Calculated properties

r²SCAN gives CuAuSe3 (space group C2/c, monoclinic) a ΔH_f of 0.00 eV/atom.
r2SCAN+rVV10 predicts that Ta4W (space group I4/m, tetragonal) has a mass density of 17.30 g/cc, a formation energy ΔE_cp relative to the most competing phases of 0 meV/atom, a cohesive energy E_c of 8.40 eV/atom and a total density of states (TDOS) at E_F of 0.98 per eV per atom.
r²SCAN gives the 2H-calcium digermanide(10-10) surface a γ_surf of 0.77 J/m^2.
r²SCAN predicts that iseite (Mn2Mo3O8) has a κ-weighted median phonon MFP (r2SCAN, BTE, 300 K) of 71.8 nm and a four-phonon scattering fraction for heat-carrying modes at room temperature from the Boltzmann transport equation with r2SCAN of 2.9 %.
r2SCAN with independent particles and HSE06's gap predicts that CuAl2AsSe2 (space group I-4m2, tetragonal) has a polarization-dependent absorption edge shift of 0.33 eV and an ion-clamped dielectric constant within the independent-particle approximation (IPA) of 6.74.
r2SCAN0 gives CaGa4O7 (space group C2/c, monoclinic) a cell volume per atom of 13.3 Å³/atom. Measurements on CaGa4O7 (C2/c) find a volume of 13.36 Å³/atom (diffraction).
PBEsol gives LaGaTe2 (space group P2_1/m, monoclinic) (temperature: 300) a lattice thermal conductivity κ_l parallel to c at room temperature from Boltzmann transport calculations with the PBEsol functional of 1.54 W m-1 K-1.
r2SCAN with the gap of HSE06, with independent particles gives Bi3SbO7 (space group P-1, triclinic) a largest principal static electronic refractive index n(0) of 2.29 and a WDD single-effective-oscillator energy E_o of 7.3 eV.
r²SCAN gives the (10-10) surface of Ti2HgN (space group P63/mmc) a γ_surf of 1.65 J/m^2.
r²SCAN gives NdYI3 (space group C2/m, monoclinic) an ε_elec from r2SCAN of 7.97.
r2SCAN, for the best-conducting or the mean polarisation predicts that TaFeP (space group Pnma, orthorhombic) (remark: above a zero of ε1 at 0.24 eV that is too damped to count) has an E_pl of the lowest plasmon mode (best-conducting or average polarization) of 23.54 eV.
r²SCAN gives V2F7 (space group Pbcn) a cell volume per atom of 12.6 Å³/atom.
HSE06+D3 predicts that AgVOF4 (space group P2_1/c, monoclinic) has a computed energy gap of 3.65 eV.
r²SCAN predicts that HfZrC2 (space group R-3m) has a ΔH_f of -1.04 eV/atom.
r²SCAN predicts that RbLaO2 (space group R-3m, rhombohedral) has a cell volume per atom of 19.8 Å³/atom. Experimentally, it has a volume of 19.82 Å³/atom (diffraction).
r²SCAN gives Cu4CdZnSn2S8 (space group P-42m, tetragonal) a mass density of 4.69 g/cc, a formation energy ΔE_cp relative to the most competing phases of 10 meV/atom and a cohesive energy E_c of 3.55 eV/atom.